Simulation summary

Q: What does LDA+SOC give for cubic Laves phase HfW2?
A: The density of states within about 0.2 eV of the Fermi energy is 0.493 states/eV per atom.

Task: estimate the HSE03 result for O4 Si1 Ti1 in Cmmm, #65.
Answer: computed bandgap 2.31 eV

Q: What does PBEsol+D3(BJ) give for the lithium silver oxide LiAg3O2 in Pn-3m, #224?
A: The computed bandgap is 0.00 eV.

Q: What does PET-OMat-S (machine-learned potential) give for Cs3ScCl6 in Fm-3m?
A: The V/N is 38.6 Å³ per atom.
In experiments on it, the volume is 34.44 Å³/atom (293 K, diffraction).